At the DFT-PBEsol level, Pb substituting for Li in tavorite-type LiNiSO4F (1-in-4 replacement) (remark: doubtful) shows a computed maximum gap around the Fermi energy of 1.760 eV. At the r2SCAN+rVV10 level, Ca3V2O8 [No. 12] shows a computed maximum gap around the Fermi energy of 3.938 eV and a computed electronic gap between occupied and empty levels of 3.938 eV. Experimentally, Ca3V2O8 (R3c) has an optical gap of 3.5 eV (fundamental absorption boundary, optical absorption). At the DFT-HSE06 level, an ultrathin sheet of GeTe shows a computed maximum gap around the Fermi energy of 0.863 eV and a computed electronic gap between occupied and empty levels of 0.863 eV. According to rSCAN, I substituting for Cl in TlHClBr [Cm] (1 in 8) has a computed maximum gap around the Fermi energy of 3.589 eV and a computed electronic gap between occupied and empty levels of 3.589 eV. According to DFT-HSE06, Cl substituting for S (next to 2 As) in As2S5 [Fdd2] (1 in 30) (remark: doubtful) has a computed maximum gap around the Fermi energy of 1.770 eV. As measured, undoped As2S5 (amorphous) has an optical gap of 2.2 eV (optical absorption edge). At the AM05 level, Mo substituting for Si in Zn2SiO4 [I-42d] (1 in 6) shows a computed maximum gap around the Fermi energy of 2.854 eV and a computed electronic gap between occupied and empty levels of 0.000 eV. In experiments on undoped Zn2SiO4 (willemite, R-3), the band gap is 5.4 eV. At the DFT-PBEsol level, Rb2BaSn2Se4 [No. 12] shows a computed maximum gap around the Fermi energy of 0.641 eV and a computed electronic gap between occupied and empty levels of 0.641 eV. According to DFT-HSE06, Se substituting for O (site 5 of 5) in Zn2In2O5 [No. 160] (1-in-20 replacement) has a computed maximum gap around the Fermi energy of 1.613 eV and a computed electronic gap between occupied and empty levels of 1.613 eV. In experiments on Zn2In2O5 (phase not stated), the band gap is 2.8 eV (n-type conducting). According to PBE0, Ag4TeO4S [No. 198] has a computed maximum gap around the Fermi energy of 2.607 eV and a computed electronic gap between occupied and empty levels of 2.607 eV. According to MGGAC, Ga4BNP4 [No. 160] has a computed maximum gap around the Fermi energy of 0.459 eV and a computed electronic gap between occupied and empty levels of 0.459 eV. At the DFT-HSE06 level, an ultrathin sheet of CdMn2Br6 shows a computed maximum gap around the Fermi energy of 4.173 eV, a computed electronic gap between occupied and empty levels of 4.173 eV and a highest spin moment of any atom of 4.640 Bohr magnetons. According to r2SCAN0, Na substituting for Ga in Ga2S2Te [No. 109] (1-in-16 replacement) has a computed maximum gap around the Fermi energy of 2.668 eV and a computed electronic gap between occupied and empty levels of 2.668 eV. At the DFT-r2SCAN level, a neutral P vacancy (site 2 of 4) in GaAlB2P4 [Pm] (64-atom cell) shows a computed maximum gap around the Fermi energy of 0.306 eV and a computed electronic gap between occupied and empty levels of 0.000 eV. According to SCAN+rVV10, chalcopyrite AgAlTe2 has a computed maximum gap around the Fermi energy of 1.462 eV and a computed electronic gap between occupied and empty levels of 1.462 eV. In experiments on it, the band gap is 2.27 eV (300 K, room-temperature measurement quoted from Tell et al.). According to DFT-r2SCAN, Hg substituting for Ag (3-fold site) in Ag2BiO3 [Pnn2] (1 in 8) (remark: doubtful: a missing or small moment may come from starting with too little spin, or none) has a computed maximum gap around the Fermi energy of 0.696 eV and a computed electronic gap between occupied and empty levels of 0.000 eV. In the lab, undoped Ag2BiO3 (orthorhombic Pnn2) shows a band gap of 1.25 eV (ceramic, spectroscopic ellipsometry). According to r2SCAN+rVV10, MnNiF6 [No. 148] has a computed maximum gap around the Fermi energy of 1.927 eV and a computed electronic gap between occupied and empty levels of 1.927 eV. At the DFT-HSE06 level, Cl substituting for Se (site 5 of 6) in MgCdSe2 [Cm] (1 in 18) shows a computed maximum gap around the Fermi energy of 2.268 eV and a computed electronic gap between occupied and empty levels of 0.000 eV. At the DFT-HSE06 level, Te substituting for Ga in hexagonal InGaO3 [No. 194] (7.14% Te-doped) (remark: doubtful: the k-mesh, or the interpolation on it, may be too coarse) shows a computed maximum gap around the Fermi energy of 2.072 eV. In experiments on undoped InGaO3 (β-Ga2O3 type, C2/m), the band gap is 3.3 eV (approximate). According to DFT-r2SCAN, neutral antisite Zn on the Se sublattice (site 1 of 2) in Cd5ZnS4Se2 [No. 156] (36-site supercell) has a computed maximum gap around the Fermi energy of 0.785 eV and a computed electronic gap between occupied and empty levels of 0.785 eV. At the PBE0 level, Fe substituting for Ti in TiO2-II (1-in-8 replacement) shows a computed maximum gap around the Fermi energy of 2.200 eV, a computed electronic gap between occupied and empty levels of 2.200 eV, a net magnetic moment of the simulation cell (spin only) of 4 Bohr magnetons and a highest spin moment of any atom of 3.527 Bohr magnetons. In experiments on TiO2 (Pbcn), the optical gap is 3.18 eV (nanostructure, roughly, taken as an indirect gap, at an unstated temperature, by EELS and diffuse reflectance, on a nanocrystalline powder). According to r2SCAN0, InGaAl2N4 [C2/m] has a computed maximum gap around the Fermi energy of 4.516 eV and a computed electronic gap between occupied and empty levels of 4.516 eV. At the r2SCAN+rVV10 level, Cl substituting for O (site 2 of 3) in La2WO6 [P21/c] (8.33% Cl) shows a computed maximum gap around the Fermi energy of 3.046 eV and a computed electronic gap between occupied and empty levels of 0.698 eV. According to DFT-HSE06, Mn substituting for Cr in RbMgCrF6 [No. 149] (1-in-6 replacement) (remark: doubtful) has a computed maximum gap around the Fermi energy of 3.502 eV. According to r2SCAN+rVV10, TeBr4 [No. 15] has a computed maximum gap around the Fermi energy of 2.473 eV and a computed electronic gap between occupied and empty levels of 2.473 eV. According to HISS, H substituting for F in a sheet of UO2F2 (1-in-14 replacement) has a computed maximum gap around the Fermi energy of 5.606 eV and a computed electronic gap between occupied and empty levels of 5.606 eV. According to r2SCAN0, Ga3Al4P6Sb [No. 160] has a computed maximum gap around the Fermi energy of 1.335 eV and a computed electronic gap between occupied and empty levels of 1.335 eV. At the HSE06+D3(BJ) level, neutral antisite Zn on the Sn sublattice in CdSnZn2O4 [No. 6] (32-site supercell) (remark: doubtful: a label or description may not fit the structure that was computed) shows a computed maximum gap around the Fermi energy of 2.323 eV and a computed electronic gap between occupied and empty levels of 2.323 eV. At the DFT-r2SCAN level, Re substituting for Si in beta-cristobalite SiO2 [No. 122] (1-in-16 replacement) shows a computed maximum gap around the Fermi energy of 3.169 eV and a computed electronic gap between occupied and empty levels of 1.407 eV. Measurements on undoped SiO2 (α-quartz, P3121) find a band gap of 8.9 eV. According to DFT-r2SCAN, the neutral O vacancy (6-fold site) in Sr2AlBiO6 [No. 87] (30-site supercell) has a computed maximum gap around the Fermi energy of 0.767 eV and a computed electronic gap between occupied and empty levels of 0.360 eV. At the PBEsol0 level, Br substituting for F in KAgZrF6 [P312] (8.33% Br) shows a computed maximum gap around the Fermi energy of 5.473 eV and a computed electronic gap between occupied and empty levels of 5.473 eV. According to rVV10, V2O5 [P-1] has a computed maximum gap around the Fermi energy of 1.740 eV and a computed electronic gap between occupied and empty levels of 1.740 eV. Experiment gives V2O5 (Pmmn) an optical gap of 2.31 eV (powder, diffuse reflectance). According to DFT-HSE06, the neutral O vacancy (site 4 of 6) in CsAuI4O12 [No. 5] (36-site supercell) has a computed maximum gap around the Fermi energy of 2.240 eV and a computed electronic gap between occupied and empty levels of 2.240 eV. Experiment gives undoped CsAuI4O12 (C2) a band gap of 2.6 eV.